Task: estimate the r²SCAN result for orthorhombic Ho₃Hg [Pnma] (remark: 4f moments left out).
Answer: magnetic moment per atom 0.2 μB per atom

Q: What does r²SCAN give for orthorhombic Rb₂CuCl₄ [Cmce]?
A: The current spin polarization along the optimal direction is 0.0 %, the largest altermagnetic band splitting is 0.00 eV, the average altermagnetic spin splitting is 0.000 eV and the E(lowest non-altermagnetic order) − E(lowest altermagnetic order) is -22.2 meV per magnetic atom.

Q: What does r²SCAN give for Ba2MnZn2P2O2 [I4/mmm] (remark: the magnetic order is undecided)?
A: The magnetic moment per atom is 0.0 μB per atom.

Task: estimate the r²SCAN result for hexagonal GdBeSi [P6̄m2].
Answer: magnetic moment per atom 2.5 μB per atom

Task: estimate the PBEsol+U+V (U and V by linear response) result for tetragonal K₄Co₃FeO₈ [P4mm] (element: Co).
Answer: maximum local magnetic moment (PBEsol+U+V) 3.55 μ_B

Q: What does r²SCAN give for rhombohedral ordered Rb₀.₇₅Li₀.₂₅SbO₃ [R3]?
A: The density is 4.74 g/cm^3.

Q: What does r²SCAN give for hexagonal U₃ZrSb₅ [P6₃/mcm]?
A: The atomic volume is 26 Å^3/atom.

Q: What does HSE give for orthorhombic BaMoO₄ [Pnma] (no spin)?
A: The computed smallest valence-to-conduction band separation at the same k-point is 6.11 eV and the density is 4.71 g/cm^3.
As measured, BaMoO4 (I41/a) has a density of 4.975 g/cm³ (298 K). As measured, BaMoO4 (scheelite, I41/a) has an optical gap of 4.47 eV (powder, ball-milled 30 min at 850 rpm, crystallite size 27 nm, UV-Vis absorption).

Q: What does r²SCAN give for YbMgGa [Pnma]?
A: The atomic volume is 23 Å^3/atom.

Q: What does GGA-PBE give for tetragonal K₃MnTe₄Br [I4/mcm]?
A: The magnetic moment per atom is 0.0 μB per atom.

Q: What does GGA-PBE give for orthorhombic TiFe₆Co₃ [Pmmm]?
A: The atomic volume is 12 Å^3/atom.

Q: What does r²SCAN give for orthorhombic LiGaSi₂O₆ [C222]?
A: The magnetic moment per atom is 0.0 μB per atom.

Task: estimate the HSE result for tetragonal Na₂Sc₂As₂O [I4/mmm].
Answer: computed energy gap 0.1 eV

Q: What does r²SCAN give for orthorhombic KLi₂NbO₄ [Ama2]?
A: The atomic volume is 14 Å^3/atom.

Task: estimate the r²SCAN+rVV10 result for NbSeBr3 [P2/c].
Answer: atomic volume 28 Å^3/atom
When it is measured, the volume is 28.31 Å³/atom (293 K, diffraction).

Q: What does r²SCAN give for trigonal Li₂Ti₃Br₈ [P3m1]?
A: The computed energy gap is 0.5 eV.

Q: What does GGA-PBE give for orthorhombic CrO₂ [Pmmn]?
A: The atomic volume is 12 Å^3/atom.
In the lab, CrO2 (P42/mnm) shows a volume of 9.50 Å³/atom (diffraction).

Task: estimate the r²SCAN result for tetragonal Rb₂NbCl₆ [I4/mmm].
Answer: largest site-resolved magnetic moment 0.62 μ_B, spontaneous magnetization 0.00 T and energy gain of the FM state over the most stable alternative spin configuration -3 meV per magnetic atom

Q: What does r²SCAN give for orthorhombic OsSi₂ [Cmce]?
A: The atomic volume is 14 Å^3/atom.

Task: estimate the r²SCAN+rVV10 result for orthorhombic Na₅AuBi₂ [Pmm2].
Answer: atomic volume 30 Å^3/atom

Task: estimate the r²SCAN+U result for rhombohedral FeVO₃ [R3c].
Answer: largest site-resolved magnetic moment 3.86 μ_B, spontaneous magnetization 0.00 T and energy gain of the FM state over the most stable alternative spin configuration -165.3 meV per magnetic atom
As measured, FeVO3 (phase not stated) has a saturation moment per atom of 0.03 μB (4.2 K, at 11 kG, weak net moment, vibrating coil magnetometer).

Q: What does r²SCAN+U give for monoclinic PdCrCl₆ [C2]?
A: The atomic volume is 24 Å^3/atom.

Task: estimate the diffusion Monte Carlo on cohesion (with LDA's fixed nodes) result for BeTe [F-43m].
Answer: diffusion Monte Carlo cohesive energy 3.40 eV atom⁻¹
In experiments on BeTe (F-43m), the cohesive energy is 3.43 eV per atom (heats of formation).

Task: estimate the GGA-PBE result for tetragonal NaOH [P4₁22].
Answer: density 1.74 g/cm^3, E_hull (compound itself excluded from the hull) 10 meV/atom and E_coh 3.47 eV atom⁻¹
In the lab, NaOH (Cmcm) shows a density of 2.03 g/cm³ and a cohesive energy of 999.75 kJ/mol (298 K).